Crystal  Space group  System  Method  Remark  Result  experimental value
Hf2InKSe6  Amm2, #38  under 4 GPa  GGA-PBEsol  -  volume per atom 26.0 Å^3/atom  -
lanthanum lutetium oxide  P3m1, #156  -  HSE  -  calculated minimum vertical band gap 6.098 eV  LaLuO3 (Pnma): optical gap = 5.6 eV (at an unstated temperature, on a single crystal)
IrAl2  P4/mmm  -  PET-MAD-S 1.6 (machine-learned potential)  -  volume per atom 16.8 Å^3/atom  -
NbSeTe  -  sheet  PET-OMat-S (machine-learned potential)  -  formation energy from the elements -0.63 eV atom⁻¹  -
Ag2InSn  P3m1, #156  (0001) biaxial strain, ε = +1.6%  GGA-PBEsol  -  mean in-plane normal stress in the tension-positive convention 1.409 GPa  -
CPbSnTi  P3m1, #156  -  SevenNet-0 (machine-learned potential)  without LO-TO splitting  maximum zone-center phonon frequency (no LO-TO splitting) 693 1/cm  -
GeNa2O4Zn  C222_1, #20  -  GGA-PBEsol  -  volume per atom 13.5 Å^3/atom  GeNa2O4Zn (Pc): volume = 13.26 Å³/atom (diffraction)
CoPdSi  P-62m, #189  ferromagnetic configuration  GGA-PBEsol  -  net spin moment 0.15 μB per atom  -
GeSb2Se2Te2  Imm2, #44  under 1 GPa  GGA-PBEsol  -  lattice parameter a 5.775 Å; length of lattice vector b 5.850 Å; unit-cell parameter c 11.55 Å; ρ 6.207 g/cm^3; average nearest-neighbor distance ⟨dNN⟩ 2.719 Å; shortest Sb–neighbor distance in the first coordination shell 2.599 Å  -
GeNa6O  P-6m2, #187  -  SevenNet-l3i5 (machine-learned potential)  -  lowest zone-centre optic mode frequency (negative when imaginary) -205.4 1/cm  -
Mo3S8W  -  ultrathin sheet, uniaxial strain of +4.5% parallel to the shortest primitive vector  r²SCAN  -  calculated minimum vertical band gap 1.600 eV  -
BCV  P-6m2, #187  (11-20) biaxial strain, ε∥ = +2.4%, ε⊥ = 0  RPBE  -  density of states within about 0.2 eV of the Fermi energy 0.630 states/eV per atom; mean Fermi speed 4.028 10⁵ m/s  -
CoFe3Ni2  Pmmm, #47  -  GGA-PBE  -  volume per atom 11.3 Å^3/atom  -
platinum dibismuthide  P31m, #157  (0001) biaxial strain, ε = -4.5%  PET-OMat-S (machine-learned potential)  -  total energy per atom referenced to zero strain 30.27 meV per atom; mean in-plane normal stress in the tension-positive convention -4.027 GPa  -
Co2FeMnNi4  Pmm2, #25  +1.2% uniaxial strain parallel to [001]  MEAM (force field)  -  total energy per atom referenced to zero strain 0.813 meV per atom; axial stress under uniaxial loading (tensile positive) 1.943 GPa  -
ScTaSbP  P-6m2  +2.4% uniaxial strain along [0001]  GGA-PBEsol  -  volume per atom 19.7 Å^3/atom  -